1. NiAs-type palladium antimonide, (101̄0)-oriented surface: RPBE H adsorption energy (RPBE) 0.18 eV, O adsorption energy (RPBE) 1.53 eV, DFT-RPBE ΔΔE_ads(H − O) -1.35 eV
2. Bi₄Pt₂Rh in C2/m, (201̄)-oriented surface: r2SCAN meta-GGA work function φ 4.2 eV
3. Sc₃SiN₂ in P6₃/mmc: r2SCAN meta-GGA area fraction of {0001} facets in the Wulff shape 0.0 %
4. Pr₃P₂Se in P3̄m1, (101̄2)-oriented surface: RPBE N adsorption energy (RPBE) 0.45 eV
5. La₃SbS₆ in P2₁, neutral V_S defect, sulfur chemical potential at its upper limit: r2SCAN+rVV10 defect formation enthalpy ΔH_f 2.3 eV
6. Al₂Mn₃Th in P6/mmm: r2SCAN meta-GGA bulk modulus K 76 GPa
7. Ga₄GeSb₂Te in I4̄2m: r2SCAN+rVV10 formation energy per atom -0.2 eV atom⁻¹
8. Sc₂Ra₂O₅ in Pbam, (010)-oriented surface: r2SCAN meta-GGA E_surf 0.5 J/m²
9. Cs₆Ge₂O₇ in P2₁/c: r2SCAN meta-GGA ρ_calc 5.00 g/cm^3, energy above the convex hull of competing phases -20 meV atom⁻¹, cohesive energy 3.94 eV atom⁻¹
10. HgCuSe₂ in I4̄2d, (114)-oriented surface: r2SCAN+rVV10 E_surf 0.5 J/m²
11. chalcopyrite-type zinc tin phosphide: HSE06+D3 net magnetization 0.0 μB/atom
12. Pt₂ThSi₂ in P4/nmm, (103)-oriented surface: r2SCAN meta-GGA E_surf 1.6 J/m²
13. Ru₄Ti₃Si in R3̄m, (101̄7)-oriented surface: r2SCAN meta-GGA work function φ 3.5 eV
14. fcc titanium, (100)-oriented surface: r2SCAN meta-GGA work function φ 4.0 eV [observed: Ti (hcp, P63/mmc): work function 4.33 eV]
15. α-thorium silicate: r2SCAN meta-GGA formation energy per atom -3.6 eV atom⁻¹ [observed: formation enthalpy -2118 kJ/mol, or -3.658 eV per atom (by oxide melt solution calorimetry)]
16. SnZnAsP in I2₁2₁2₁: r2SCAN+rVV10 calculated band-gap energy 0.8 eV